First-principles data

| formula | space group | case | theory | remark | result | experiment |
|---|---|---|---|---|---|---|
| wurtzite silicon carbide | - | +1.5% (0001) biaxial strain, out-of-plane dimension fixed | DFT (r2SCAN) | - | nearest-neighbor distance averaged over all atoms 1.904 Å; shortest C nearest-neighbour distance 1.904 Å; longest C–neighbour distance in the first coordination sphere 1.906 Å | - |
| trigonal CaZn₂P₂ | P3̄m1, #164 | ε_[0001] = -2%, uniaxial | DFT (PBEsol) | - | cell length a 4.001 Å; length of lattice vector c 6.598 Å; D_calc 4.225 g/cm³; nearest-neighbor distance averaged over all atoms 2.505 Å; shortest Zn nearest-neighbour distance 2.412 Å; longest Zn–neighbour distance in the first coordination sphere 2.477 Å | unstrained CaZn2P2 (CaAl2Si2 type, P-3m1): a = 4.038, c = 6.836 Å (X-ray diffraction) |
| orthorhombic BaSrRu₂O₆ | Amm2, #38 | - | MACE-MPA-0 (machine-learned potential) | - | lowest zone-center optical phonon frequency (negative if imaginary) 79.96 cm^-1 | - |
| ErHfC4 | Pmmm | - | DFT (r2SCAN) | - | magnetic moment 0.46 Bohr magnetons per atom | - |
| tetragonal WMoO₆ | P4mm, #99 | ε_biax = -2.4% in the (001) plane | DFT (PBE) | without LO-TO splitting | top zone-centre optical mode 1047 cm^-1 | - |
| tetragonal Ca₂CdSnCl₈ | P4mm, #99 | - | optB88-vdW | - | theoretical bandgap energy 1.84 eV | - |
| rhombohedral Li₂SbBiO₆ | R3, #146 | - | mBJ | - | effective mass of electrons 0.72 m₀ | - |
| MoReS4 | - | sheet, +1% uniaxial strain along a shortest lattice vector, other dimensions held | DFT (PBEsol) | - | electronic density of states near the Fermi level (within about 0.2 eV) 0.525 states/eV per atom; elastic strain energy 0.985 meV per atom; uniaxial stress (tension positive) 1.004 N/m | - |
| In₂NCl | - | freestanding sheet | HSE06@PBE | - | ionization potential 6.08 eV | - |
| monoclinic Pd₃Co | C2/c, #15 | - | DFT (r2SCAN) | - | magnetic moment 0.77 Bohr magnetons per atom | Pd3Co (phase not stated): saturation moment per atom 0.84 μB |
| trigonal Mg₄GeSiO₈ | P3m1, #156 | - | DFT (PBEsol) | - | reciprocal of the direction-averaged inverse hole effective mass 3.572 m₀ | - |
| Rb5PBr2 | P4/mmm | - | PET-MAD-S 1.6 (machine-learned potential) | - | formation enthalpy -1.05 eV per atom | - |
| SnZnTe2 | - | sheet | DFT (PBEsol) | doubtful | E_vac − E_CBM 4.69 eV | - |
| Si3GeN4SeO | P1 | -1.5% biaxial strain in the (100) plane | DFT (r2SCAN) | - | average volume per atom 12.7 Å^3/atom | - |
| SrPbBr4 | P4/nmm | at 8 GPa | hybrid DFT (HSE06) | - | theoretical bandgap energy 2.78 eV | - |
| cristobalite-type BPO4 | I-4 | - | PBE+D3(BJ) | doubtful | reciprocal of the direction-averaged inverse hole effective mass 3.863 m₀ | - |
| trigonal NbSi₇C₈ | P3m1, #156 | ε_biax = +3% in the (0001) plane | DFT (PBEsol) | - | average volume per atom 11.4 Å^3/atom | - |
| TiSi2O6 | C2 | -1% biaxial strain in the (100) plane | DFT (r2SCAN) | - | reciprocal of the direction-averaged inverse hole effective mass 2.813 m₀ | - |
| orthorhombic bismuth metasilicate | Cmc2₁, #36 | - | DFT (PBE) | - | cell length a 15.44 Å; lattice parameter b 5.569 Å; length of lattice vector c 5.415 Å; D_calc 7.506 g/cm³; nearest-neighbor distance averaged over all atoms 1.916 Å; shortest O nearest-neighbour distance 1.623 Å | a = 15.19, c = 5.314 Å (on the paper's own axes) |
| cubic Sc₃AlN₄ | P4̄3m, #215 | ε_[110] = -0.75%, uniaxial | SevenNet-0+D3(BJ) (machine-learned potential) | without LO-TO splitting | top zone-centre optical mode 690 cm^-1 | - |
| orthorhombic Ru₂GeSi | Pmc2₁, #26 | cell parameters taken from Ni₂GeSi | DFT (r2SCAN) | - | electronic density of states near the Fermi level (within about 0.2 eV) 0.659 states/eV per atom | - |
| Ti4Nb2CN5 | P-3m1 | - | DFT (PBEsol) | - | theoretical bandgap energy 0.00 eV | - |
| W2SSe3 | P3m1 | +1.5% biaxial strain in the (0001) plane, other dimensions held | DFT-LDA | - | elastic strain energy 7.168 meV per atom; mean in-plane normal stress in the tension-positive convention 3.925 GPa | - |
| MoSi2-type Au₂Al | - | - | PET-OMat-S (machine-learned potential) | - | lowest zone-center optical phonon frequency (negative if imaginary) 76.32 cm^-1 | - |